Simulation summary

TaNbRu2Co2 (Imm2) was studied in r²SCAN, where its V/N equals 13.9 Å³/atom.
2H-WS2 was studied in rev-vdW-DF2, where its V/N equals 17.9 Å³/atom. As measured, it has a volume of 17.68 Å³/atom (diffraction).
tetragonal NbFeBa2O6 (P4/mmm, No. 123) (+1.5% (001) biaxial strain) was studied in PET-OMat-S (machine-learned potential) (remark: not the ground state), where its V/N equals 14.2 Å³/atom.
tetragonal CuMgNCl (I-4m2, No. 119) was studied in GGA-PBE, where its V/N equals 13.9 Å³/atom.
C5SnN8 (I-4) (at 3 GPa) was studied in GGA-PBEsol, where its V/N equals 8.5 Å³/atom.
Within r²SCAN+rVV10, Cu3Ti-type SnCu3 (-1.2% (001) biaxial strain) is found to have a V/N of 13.8 Å³/atom. As measured, unstrained SnCu3 (Pmmn) has a volume of 14.05 Å³/atom (diffraction).
rhombohedral ZrHf3CN3 (R3m, No. 160) ([0001] axis strained uniaxially by +1%) was studied in GGA-PBE, where its V/N equals 12.1 Å³/atom.
monoclinic Ta2ZrC3 (C2/m, No. 12) was studied in GGA-PBEsol, where its V/N equals 11.5 Å³/atom.